Calculated properties

At the GGA-PBEsol level, TaBi2SbO10 [P4mm] shows a computed band gap of 0.00 eV.

At the r²SCAN level, BaAl₂ZrO₆ [#155] shows a mean electron mass of 1.04 m_e.

At the SevenNet-l3i5 (machine-learned potential) level, InGa₂Al₃P₆ [#8] (-0.8% [001] uniaxial strain) shows an energy relative to the unstrained cell of 0.300 meV/atom and a uniaxial stress, positive in tension of -0.552 GPa.

According to rev-vdW-DF2, ordered Sn₀.₅Ge₀.₅S [#31] has a volume of 22.7 Å³/atom.

According to GW (G0W0@PBE), HfSiC₂ [#186] (in the unit cell of TiSiC₂) has a computed band gap of 1.23 eV.

At the PBE+D3(BJ) level, InB₇P₈ [#187] shows an energy of formation of 0.27 eV/atom.

According to GGA-PBEsol, Sr₂Cu₃O₄Br₂ [#139] has an energy of formation of -1.52 eV/atom.

According to DFT-LDA, a two-dimensional (2D) nanosheet of MgGeBr₅Cl has an ionization energy of 7.48 eV.

At the GGA-PBE level, InGa₂P₂Sb [#156] shows a volume of 25.7 Å³/atom.

At the DFT-LDA level, ordered GeS₀.₅Se₀.₅ [#166] shows a lowest optical phonon at the zone centre (negative if imaginary) of -74.55 cm⁻¹.

According to Stillinger-Weber (force field), ordered Hg₀.₄Zn₀.₆S₀.₄Se₀.₆ [#160] has a shear modulus (Hill average) of 26.52 GPa, a Young's modulus (Hill average) of 70.40 GPa, an elastic constant C11 of 105.2 GPa, an elastic constant C12 of 50.31 GPa, an elastic constant C13 of 47.17 GPa and an elastic constant C33 of 112.3 GPa.

At the GGA-PBEsol level, CoMo₃ [#166] (remark: not the ground state; doubtful: it includes the strain energy of another functional's geometry) shows an energy of formation of 0.22 eV/atom.

At the GGA-PBE level, Sc₅InN₆ [#10] (ε = +2% along [010], all other strain components zero) shows a mean electron mass of 0.30 m_e.

According to PET-MAD-S 1.6 (machine-learned potential), ordered Sn₀.₃Ge₀.₄Si₀.₃ [#8] (remark: without LO-TO splitting) has a top optical phonon of 376 cm-1.

At the B3LYP level, lead metastannate [#99] shows a computed smallest direct gap of 3.886 eV. When PbSnO3 (Fd-3m) is measured, the band gap is 2.8 eV (powder, UV-vis diffuse reflectance).

According to GGA-PBEsol, Al3Ga3WO12 [R3] (at 9 GPa) has a change in volume of -3.725 %.

According to GGA-PBE, Ba₄MgZr₅O₁₅ [#65] has a mean electron mass of 0.83 m_e.

According to PBE+D3(BJ), a two-dimensional (2D) nanosheet of ordered In₀.₅Ga₀.₅Se (remark: doubtful) has an electron affinity of 4.55 eV.

According to GGA-PBE, AuSbBiBr [#156] (external pressure of 2 GPa) has a density of states within about 0.4 eV of the Fermi level of 0.492 states/eV per atom.

According to WC, aurostibite (gold diantimonide) has a computed band gap of 0.00 eV. Experimentally, AuSb2 (Pa-3) has a band gap of 0 eV (a metal, no gap).

According to r²SCAN, magnesium silicon nitride [#156] (remark: without LO-TO splitting) has a top optical phonon of 1058 cm-1. Measurements on MgSiN2 (wurtzite-derived orthorhombic, Pna21) find a highest zone-centre phonon of 1026 cm⁻¹ (powder, Raman).

According to GW (G0W0@PBE), trigonal trimagnesium diarsenide has a computed band gap of 1.30 eV. As measured, Mg3As2 (cubic, Ia-3) has a band gap of 2.6 eV.

According to PBE+U, GdLaP₁₀ [#11] has a largest spin moment on one atom of 6.890 μB.

According to GGA-PBEsol, Ca2Ni6P5 [I4/mmm] (+1.5% uniaxial strain along [001]) has a density of states within about 0.4 eV of the Fermi level of 0.561 states/eV per atom, an energy relative to the unstrained cell of 1.768 meV/atom and a uniaxial stress, positive in tension of 2.792 GPa.

According to GGA-PBEsol, Fe₅Co₂ [#69] (ε_biax = +2.4% in the (001) plane, all other strains zero) has a spin polarisation near the Fermi level of -29.17 %, a largest spin moment on one atom of 2.532 μB and a mean in-plane stress, positive in tension of 9.720 GPa.

At the GW (G0W0@PBE) level, dilithium metasilicate [#36] shows a computed smallest direct gap of 8.531 eV.

According to GW (G0W0@PBE), cubic calcium difluoride (+2% biaxial strain parallel to (001)) has a computed band gap of 10.17 eV. In experiments on unstrained CaF2 (Fm-3m), the band gap is 12.6 eV.

At the GGA-PBEsol level, LaCo₂C₂ [#139] shows a computed band gap of 0.00 eV.

According to GGA-PBE, GaAlO3 [R-3c] (remark: doubtful: it includes the strain energy of another functional's geometry) has an energy of formation of -2.23 eV/atom.

At the GGA-PBEsol level, MnFePt [#156] (remark: not the ground state) shows an energy of formation of 0.08 eV/atom.

According to GGA-PBE, SrTi₂HfO₆ [#155] has a lattice constant a of 5.592 Å, a lattice constant c of 13.22 Å, a density of 6.371 g/cm³ and a mean distance to the nearest neighbour of 2.027 Å.

According to rev-vdW-DF2, hexagonal close-packed elemental tin has a lowest optical phonon at the zone centre (negative if imaginary) of 27.26 cm⁻¹.